DFT results

| Compound | Space group | Case | observed | Functional | Result |
|---|---|---|---|---|---|
| beta-SrSi₂ | - | - | - | r²SCAN | magnetic moment per atom 0.00 μB per atom |
| CsCaMoF₅ | Pmmm | - | - | r2SCAN+U | magnetic moment per atom 0.00 μB per atom |
| SrCuN | Pnma | - | - | HSE | theoretical bandgap 1.16 eV |
| Ba2CuAuO2 | R-3m | - | - | r²SCAN | ΔHf -1.71 eV atom⁻¹ |
| In₂Cr₂O₇ | I-4 | - | - | r2SCAN+U | ρ 6.21 g/cm^3; decomposition energy ΔEd (compound minus competing phases) 82 meV per atom |
| Cr₂F₅ | C2/c | - | ordered moment = 2.66 μB (for Cr, 2 K, neutron powder diffraction) | GGA-PBE | maximum local moment m_max 2.96 μ_B; saturation magnetization 0.00 T; lowest energy among non-FM spin configurations, referenced to FM -16 meV per magnetic atom |
| rutile TiO2 | P42/mnm | - | - | r2SCAN+U | magnetic moment per atom 0.00 μB per atom |
| BaTcO₃Cl₃ | P31c | - | - | r2SCAN+rVV10 | theoretical bandgap 2.17 eV |
| K₂CeCu₂S₄ | C2/m | - | - | r²SCAN | magnetic moment per atom 0.00 μB per atom |
| Mn₄FeIr | P4mm | - | - | r²SCAN | atomic volume 14.0 Å³ per atom |
| Cu2ZnTiS4 | I-4 | temperature: 300, doping: 20 | - | r2SCAN with spin-orbit coupling | electron conductivity effective mass m*c (n = 10²⁰ cm⁻³, T = 300 K) 1.07 mₑ; maximum n-type power factor at 300 K (τ = 10 fs) 4.2 μW/(cm K²); doping-optimised n-type power factor along the most favourable axis at 300 K for a 10 fs scattering time 6.5 μW/(cm K²); hole m*_cond at p = 10²⁰ cm⁻³ and 300 K 1.93 mₑ; power factor S²σ at optimal hole doping at 300 K for a relaxation time of 10 fs 22.1 μW/(cm K²); maximum p-type power factor along the best axis at 300 K (τ = 10 fs) 23.2 μW/(cm K²) |
| Ho₃Ni₃Ga | Cmcm | - | - | r²SCAN | ρ 9.57 g/cm^3; decomposition energy ΔEd (compound minus competing phases) 11 meV per atom; density of states at the Fermi level 0.70 per eV per atom |